Bi2ScS4Cl (C2/m, no. 12)
functional: PET-OMAD-S (machine-learned potential)
lowest zone-center optical phonon frequency (negative if imaginary): 40.31 cm-1

strontium lead zirconium oxide SrPbZr3O8 (Cm, no. 8)
functional: r²SCAN
remark: doubtful
hole effective mass mh* harmonically averaged over directions: 1.454 m₀

rubidium lead tin selenide Rb2PbSn2Se4 (C2/m, no. 12)
functional: PET-OMat-S (machine-learned potential)
remark: without LO-TO splitting
ω_max(Γ): 188 cm-1

ordered Hf0.8Zr0.2S2 (C2/m, no. 12), [010], [001] shear strain component = +1.5%
functional: B3PW91
calculated Eg: 2.13 eV

dysprosium platinum antimonide DyPtSb (I-4m2, no. 119)
functional: GGA-PBEsol
mean atomic volume: 23.3 Å3/atom

barium indium oxide BaIn2O4 (R-3m, no. 166), with the lattice vectors of BaBi2O4
functional: r2SCAN+D3(BJ)
electron band mass: 0.36 m₀

intermetallic LuAgPb (P6_3mc, no. 186)
functional: r²SCAN
calculated Eg: 0.00 eV

Ti5Ir4Al (P4/mmm)
functional: HSE06
formation enthalpy: -0.80 eV/atom

intermetallic UPt2 (Cmcm, no. 63)
functional: HSE06
remark: doubtful
mean atomic volume: 19.7 Å3/atom
expt.: volume 18.61 Å³/atom (diffraction)

RbAu2PSe4 (I222, no. 23), (001)-plane biaxial strain: +2.25%, cell clamped out of plane
functional: r²SCAN
hole effective mass mh* harmonically averaged over directions: 0.719 m₀
strain energy per atom: 4.808 meV per atom
mean in-plane stress σ∥ (positive = tensile): 1.099 GPa

cesium neptunium chloride Cs2NpCl6 (Fm-3m, no. 225)
functional: r²SCAN
remark: doubtful; without LO-TO splitting
ω_max(Γ): 279 cm-1

C2H4N2Te2 (P2_1/c, no. 14)
functional: HSE06+D3(BJ)
calculated Eg (direct): 1.839 eV

KMnOSe (P4/nmm, no. 129)
functional: r2SCAN+rVV10
remark: not the ground state
mean density of states in a window of roughly ±0.2 eV centred on EF: 0.471 states/eV per atom
spin polarisation near the Fermi level: 98.44 %
largest local magnetic moment (spin contribution): 4.108 μ_B

As2Se3 (arsenic(III) selenide), 2D sheet, both in-plane lattice constants changed by +2.4%
functional: HSE06@PBE
calculated Eg: 0.96 eV

cadmium tin telluride CdSn3Te4 (R-3m, no. 166)
functional: r²SCAN
calculated Eg: 0.00 eV
expt.: CdSn3Te4 (rock salt, Fm-3m): optical gap 0.8 eV (film, 298 K, direct, approximate, optical transmission)

Ti4CoRh (P4/mmm)
functional: MACE-MPA-0 (machine-learned potential)
G_Hill: 54.30 GPa
aggregate Young's modulus Y (VRH): 147.9 GPa
elastic constant C11: 273.4 GPa
elastic constant C12: 127.6 GPa
elastic constant C13: 138.8 GPa
elastic constant C33: 244.7 GPa